Within BEEF-vdW, Au₃Ga₃SSe₅ (space group Cm, no. 8) (on the lattice of In3Ga3SSe5) is found to have a near-Fermi-level density of states (DOS, window half-width ≈ 0.4 eV) of 0.320 states/eV per atom.

Within GGA-PBEsol, Mg3Zr2 (space group R-3m) (+1% biaxial strain in the (0001) plane) is found to have a lowest optical phonon frequency at Γ (imaginary shown as negative) of 64.65 1/cm.

Sc3VO4Br4 (space group Fmm2) (at 3 GPa) was studied in CHGNet 0.3.0+D3(BJ) (machine-learned potential) (remark: without LO-TO splitting), where its highest optical phonon frequency at Γ equals 605 1/cm.

Within BEEF-vdW, ReMo₂S₅Te (space group Cm, no. 8) is found to have a near-Fermi-level density of states (DOS, window half-width ≈ 0.4 eV) of 0.546 states/eV per atom.

Au₂Cu (space group P1̄, no. 2) was studied in r2SCAN meta-GGA, where its near-Fermi-level density of states (DOS, window half-width ≈ 0.4 eV) equals 0.271 states/eV per atom.

Within vdW-DF-cx, MgInAlO₄ (space group R3m, no. 160) (-1% uniaxial strain along [0001]) is found to have a theoretical band gap of 2.72 eV.

KAg2Sb (space group Fm-3m) was studied in DFT-LDA, where its near-Fermi-level density of states (DOS, window half-width ≈ 0.2 eV) equals 0.168 states/eV per atom and its avg. Fermi velocity v_F equals 7.095 10⁵ m/s.

NbO-type WN was studied in r2SCAN+SOC, where its theoretical band gap equals 0.00 eV.

In the lab, unstrained WP2 (Cmc21) shows a highest zone-centre phonon of 550 cm⁻¹ (single crystal, Raman scattering). beta-WP₂ (-1% biaxial strain in the (100) plane) was studied in r2SCAN meta-GGA (remark: without LO-TO splitting), where its highest optical phonon frequency at Γ equals 560 1/cm.

Within MACE-MPA-0 (machine-learned potential), CoSi (space group Immm, no. 71) (+1.12% shear strain between [010] and [001]) is found to have a ΔE vs. the undeformed cell of 0.525 meV/atom and a stress in shear of 1.332 GPa.

Within r2SCAN meta-GGA, TaVB₄ (space group P6/mmm, no. 191) is found to have a formation energy of -0.71 eV atom⁻¹.

HfZr₃Mo₄N₄ (space group I4mm, no. 107) was studied in GGA-PBEsol (remark: without LO-TO splitting), where its highest optical phonon frequency at Γ equals 579 1/cm.